Computed values

CaMgC3 (Pmn21) by r²SCAN => formation energy per atom -0.14 eV/atom
Fr2SbIBr4 (I4mm, no. 107) by PET-MAD-S 1.6 (machine-learned potential) => elastic stiffness constant C44 9.38 GPa, ν_H 0.271, longitudinal wave velocity of the polycrystalline aggregate 2.035 km/s, transverse sound velocity v_t of the polycrystalline aggregate 1.140 km/s, Debye temperature Θ_D from the average sound velocity 107.5 K
VTiSn2C4 (P3m1, no. 156) by PBEsol+DMFT => computed band gap E_g 0.00 eV
In2Al3As3Bi2 (Imm2) by PBEsol => average DOS within approximately ±0.2 eV of the Fermi level 0.079 states/eV per atom, G_Hill 23.29 GPa, Young's modulus (Voigt–Reuss–Hill average) 60.93 GPa, ν_H 0.308, longitudinal wave velocity of the polycrystalline aggregate 3.877 km/s, transverse sound velocity v_t of the polycrystalline aggregate 2.041 km/s
Li3PSe4 (Pmn21, no. 31), at 3 gigapascals by HSE06 => computed band gap E_g 2.94 eV
Ca2Na2SeTeF2 (P4mm) by PBEsol => mean atomic volume 20.5 A^3/atom
LiSrBi (P4/nmm, no. 129) by SOGGA (remark: doubtful) => m_e* 0.13 m₀
AuAgIn4 (P2/m), on the lattice of AuAgSn4 by HSE06 => computed band gap E_g 0.00 eV
ordered MgS0.2Te0.8 (Imm2, no. 44) by SCAN+rVV10 => formation energy per atom -1.09 eV/atom
β-HfMo2O8 (C2/c), +1% biaxial strain in the (001) plane by optB86b-vdW => computed band gap E_g 2.97 eV
LaIn4AgS8 (R3m, no. 160) by LAK (remark: doubtful: it includes the strain energy of another functional's geometry) => formation energy per atom -1.07 eV/atom
ordered Mg0.5Zn0.5O (P-4m2, no. 115), under biaxial strain of -4.5% in the (001) plane by MS2 => mean atomic volume 11.5 A^3/atom
CrB-type YGe (Cmcm), +1.2% shear strain between [010] and [100] by LDA => lowest optical phonon frequency at Γ (imaginary shown as negative) 109.5 cm⁻¹
rock-salt SrSe (Fm-3m, no. 225) by PBEsol => isotropic average of the lattice thermal conductivity tensor at 300 K 15.04 W m-1 K-1, κ_l,avg (300 K, no isotope scattering) 16.02 W m-1 K-1
ordered Cd0.5Zn0.5Te (R3m, no. 160) by B3PW91 => computed smallest valence-to-conduction band gap at the same k-point 1.917 eV
NbAs (I41md, no. 109), under biaxial strain of +2.4% in the (100) plane by PBEsol (remark: without LO-TO splitting) => highest optical phonon frequency at Γ 263 cm⁻¹; vs expt.: NbAs (I41md): highest zone-centre phonon = 268 cm⁻¹ (at room temperature, by Raman spectroscopy, on a single crystal)
Sc2ZrN3 (P-3m1, no. 164) by r²SCAN => bulk resistivity at room temperature 18.4 μΩ·cm
K2InF5 (P4/mmm, no. 123) by HSE06 (remark: without LO-TO splitting) => highest optical phonon frequency at Γ 557 cm⁻¹
rhombohedral graphite (C), at 2 gigapascals by rev-vdW-DF2 (remark: without LO-TO splitting) => highest optical phonon frequency at Γ 1561 cm⁻¹; vs expt.: C (diamond, Fd-3m) at ambient pressure: highest zone-centre phonon = 1332 cm⁻¹ (single crystal, T2g, Raman)
VSeCl (P21/m, no. 11) by rVV10 (remark: doubtful: the run may have ended in a false, metastable or unconverged electronic or spin state) => length of lattice vector a 6.307 Å, cell length b 3.316 Å, lattice parameter c 5.896 Å, theoretical density 4.460 g/cm^3, ⟨d_NN⟩ 2.459 Å, average distance d_avg from Cl to the 3 nearest atoms 2.543 Å
B2 PdCu (Pm-3m) by HSE06 (remark: doubtful: it includes the strain energy of another functional's geometry) => formation energy per atom -0.22 eV/atom; vs expt.: formation enthalpy = -25.3 kJ/mol
PoTe3Se8 (C2, no. 5) by r2SCAN+D3(BJ) => formation energy per atom -0.02 eV/atom
AuIrO2 (P63/mmc, no. 194) by PBEsol => m_e* 0.60 m₀
eta-AuSn4 (Ccce, no. 68), +1.5% strain applied along the [100] axis by HSE06 (remark: doubtful) => strain energy 0.834 meV/atom